GGA-PBEsol predicts that Co2B (I4/mcm, no. 140) (+1.2% biaxial strain in the (001) plane) has a total magnetic moment per atom of 0.58 μB per atom. Measurements on Co2B (I4/mcm) find a net moment of 0.54 μB/atom (at a low temperature, by magnetometry, on a single crystal).

HSE06 hybrid DFT gives Mg3Y4Fe2 (P2/m, no. 10) (remark: doubtful: it relaxed to a cell whose proportions differ from the given one's by over 8%) a total magnetic moment per atom of 0.40 μB per atom.

r2SCAN meta-GGA gives BaVMnP2 (I-4m2, no. 119) (remark: doubtful: the cells may be in different spin or electronic states, so their differences needn't come from the stated change) a total magnetic moment per atom of 0.86 μB per atom.

r2SCAN+rVV10 gives C14H16Cu2N8S4 (P-1) (at 0.5 GPa) a total magnetic moment per atom of 0.05 μB per atom.

MVS gives V2CoAuNi8 (P-4m2, no. 115) (remark: doubtful) a total magnetic moment per atom of 0.17 μB per atom.

GGA-PBEsol predicts that Nb3MnFe2 (P4/mmm) has a total magnetic moment per atom of 0.29 μB per atom.

GGA-PBEsol gives ordered HfIrCoIn0.5Al0.5 (P-4m2, no. 115) a total magnetic moment per atom of 0.25 μB per atom.

DFT-LDA gives Rh2CoBi (I4/mmm) (spins parallel) a total magnetic moment per atom of 0.50 μB per atom.

r2SCAN+rVV10 predicts that TiMn2S6 (C2/m, no. 12) (at 1 GPa) has a total magnetic moment per atom of 0.67 μB per atom.

DFT-LDA gives FeNi6Ge (P4/mmm, no. 123) (+1.6% uniaxial strain along [001]) a total magnetic moment per atom of 0.63 μB per atom.

r2SCAN meta-GGA gives Fe7Si (I4/mmm, no. 139) a total magnetic moment per atom of 2.08 μB per atom.

r2SCAN meta-GGA gives Fe3Pd5 (Cmmm) (spins ferromagnetic) a total magnetic moment per atom of 1.45 μB per atom.

GGA-PBEsol predicts that Eu2MnH6 (P-3m1) has a total magnetic moment per atom of 1.57 μB per atom.

mBEEF predicts that LaMn2 (Fd-3m, no. 227) (on the lattice of LaAl2) has a total magnetic moment per atom of 2.23 μB per atom.

SOGGA11 gives Fe2Pd12ZnHg (I4/mmm) (spins ferromagnetic) a total magnetic moment per atom of 0.51 μB per atom.

r2SCAN+rVV10 predicts that H4MnO2F2 (C2/m, no. 12) (on the lattice of H4CuO2F2) has a total magnetic moment per atom of 0.56 μB per atom.

r2SCAN meta-GGA predicts that Fe4IrMnSi2 (P-4m2, no. 115) has a total magnetic moment per atom of 1.51 μB per atom.

N12 predicts that SrYFe2O5 (P4/mmm, no. 123) has a total magnetic moment per atom of 0.66 μB per atom.

revTPSS predicts that Fe2MnPd (Fm-3m, no. 225) has a total magnetic moment per atom of 2.39 μB per atom.

LDA+SOC predicts that NbFeBC (P4/nmm, no. 129) (on the lattice of HfFeBC) has a total magnetic moment per atom of 0.38 μB per atom.

r2SCAN meta-GGA predicts that Ag3Ga2FeSeS5 (P1, no. 1) has a total magnetic moment per atom of 0.42 μB per atom.

HSEsol gives MoPtCo (P2_1/m, no. 11) a total magnetic moment per atom of 0.52 μB per atom.

GGA-PBEsol predicts that NiCr2SnO6 (R3, no. 146) (-0.75% biaxial strain in the (11-20) plane) has a total magnetic moment per atom of 0.40 μB per atom.

HSE06 hybrid DFT predicts that HfFe2Al (Fm-3m, no. 225) (-1% uniaxial strain along [110]) has a total magnetic moment per atom of 0.25 μB per atom.

PBEsol+SOC gives CoNi3 (P-6m2, no. 187) a total magnetic moment per atom of 0.88 μB per atom. Measurements on CoNi3 (alloy, Fm-3m) find a saturation moment per atom of 0.9625 μB (magnetic induction).

GGA-PBEsol predicts that CrGa (Fd-3m, no. 227) (on the lattice of CrAl) has a total magnetic moment per atom of 0.00 μB per atom.

GGA-PBEsol gives Fe4Ni3 (I4/mmm, no. 139) (-3.6% uniaxial strain along [001], other dimensions held) a total magnetic moment per atom of 1.58 μB per atom.

HSE06 hybrid DFT gives Co4Ga (I4/m) a total magnetic moment per atom of 1.31 μB per atom.

r2SCAN meta-GGA gives Mn2Li5Ga (Pbam, no. 55) a total magnetic moment per atom of 0.00 μB per atom.

GGA-PBEsol predicts that Co3PtCu (R3m) has a total magnetic moment per atom of 1.06 μB per atom.

r2SCAN meta-GGA predicts that Cs2KNi2F7 (I4/mmm, no. 139) has a total magnetic moment per atom of 0.00 μB per atom.

r2SCAN meta-GGA gives CsRbNiI5 (Imm2, no. 44) a total magnetic moment per atom of 0.12 μB per atom.